DFT (r2SCAN) gives half-Heusler YAuSn (F-43m) a lattice parameter along the a axis of 6.699 angstrom, a mass per unit volume of 8.939 g/cm3, an average nearest-neighbor distance ⟨dNN⟩ of 2.901 angstrom and a shortest nearest-neighbor distance of 2.901 angstrom.

DFT-PBEsol gives TiGe₂O₆ (C2, no. 5) (remark: doubtful: the cell and its end members may not have kept one structure) a mixing enthalpy with respect to P3221 TiO₂ and P3221 GeO₂ of -0.046 meV per atom.

DFT-PBE predicts that the (100) surface of yttrium scandium indium nitride (YSc₂InN₄) (I-4m2, no. 119) (6.9 Å thick) has an EA of 2.83 eV.

hybrid DFT (HSE06) predicts that the (110) surface of NaCl-type SnTe (9.1 Å thick) has a calculated lowest direct band-gap energy E_dir of 0.991 eV. In the lab, bulk SnTe (Fm-3m) shows a band gap of 0.2 eV.

rev-vdW-DF2 predicts that a sheet of SnSTe (P3m1) (5 layers) (remark: doubtful) has a work function of 5.75 eV.

DFT-PBE predicts that TaNbW2Mo2 (Amm2) has a DOS within ~0.2 eV of EF of 0.481 states/eV per atom.

HSEsol gives a sheet of Bi3SbSeTe5 (Cm) (1 layer) (remark: doubtful) a valence band maximum below the vacuum level of 5.84 eV.

MACE-MPA-0 (machine-learned potential) gives As substituting for Zn in Li3Zn (Fm-3m) (1 in 8) a substitution energy of -1.90 eV.

DFT-PBEsol gives the (101) surface of Bi₂O₂Se (I4/mmm, no. 139) (11.1 Å thick) a valence band maximum below the vacuum level of 4.60 eV. As measured, Bi2O2Se (I4/mmm) has an ionisation energy of 5.1 eV (n-type, valence band level).

DFT-PBE gives a 2D form of WSnS₃Se a lattice parameter along the a axis of 3.419 angstrom, a unit-cell edge length b of 6.492 angstrom, an average nearest-neighbor distance ⟨dNN⟩ of 2.468 angstrom, a thickness d from the bottommost to the topmost atom of 3.151 angstrom and a mean nearest-neighbour (NN) distance of tin for a coordination number of 6 of 2.744 angstrom.

mBJ gives tin hafnium oxide (SnHf₂O₆) (C222, no. 21) a calculated energy band gap of 6.10 eV.

r²SCAN+rVV10 predicts that a sheet of H2NiO2 (P-3m1) (2 layers) has a valence band maximum below the vacuum level of 2.90 eV.

DFT-PBE predicts that CdSnPSb (R3m) has a lattice parameter along the a axis of 4.430 angstrom, a cell length c of 21.91 angstrom, a mass per unit volume of 5.135 g/cm3, an average nearest-neighbor distance ⟨dNN⟩ of 2.620 angstrom and a shortest nearest-neighbor distance of 2.503 angstrom.

PBE+D3 gives a neutral C antisite on the Si site (CSi) in SiC₃ (R3m, no. 160) (biaxial ε∥ = -0.75% in (0001) ({111} in cubic indices), 28 atoms/cell, Si-rich chemical potentials) (remark: doubtful: it includes the strain energy of another functional's geometry) a defect formation enthalpy ΔHf of -0.79 eV.

PBE+D3(BJ) gives molybdenum rhenium sulfide (MoReS₄) (P-1, no. 2) a DOS within ~0.4 eV of EF of 0.417 states/eV per atom.

DFT-PBE gives Al3In2P3Sb2 (Cm) a formation energy per atom of -0.29 eV per atom.

PET-OMat-S (machine-learned potential) predicts that the (010) surface of nickel palladium germanide (NiPdGe₂) (Pmn2₁, no. 31) (11.3 Å thick) has an E_surf of 1.27 J/m².

DFT (r2SCAN) gives a neutral Mo antisite on the Nb site (MoNb) in Nb-Mo-Al compound NbMoAl₁₀ (R-3, no. 148) (48-atom supercell, referenced to the pure elements) a defect formation enthalpy ΔHf of 0.04 eV.

DFT (r2SCAN) predicts that the (110) surface of β1-NiZn (9.4 Å thick) has a calculated energy band gap of 0.00 eV.

DFT (LDA) predicts that the (010) surface of Al₅PAs₃Sb (Cm, no. 8) (6.1 Å thick) has an EA of 5.10 eV.

DFT-PBE predicts that Ge incorporated on the Al sublattice (GeAl) (site 3 of 3) in indium gallium aluminum nitride (InGa₂Al₃N₆) (Cm, no. 8) (16.7% Ge doping) has a lattice parameter along the a axis of 12.03 angstrom, a unit-cell edge length b of 3.236 angstrom, a cell length c of 7.712 angstrom, a mean distance between the dopant and its 4 nearest neighbours of 1.945 angstrom and a relative change in mean atomic volume of 1.986 %.

DFT-PBEsol gives the (110) surface of K-Hg compound KHg₂ (Imma, no. 74) (4.3 Å thick) a DOS within ~0.2 eV of EF of 0.574 states/eV per atom.

DFT (LDA) predicts that zinc cadmium gallium oxide (ZnCdGa₄O₈) (F-43m, no. 216) has a formation energy per atom of -2.08 eV per atom.

DFT-PBEsol predicts that Ga₃Al₂P₄As (Cm, no. 8) has a formation energy per atom of -0.45 eV per atom.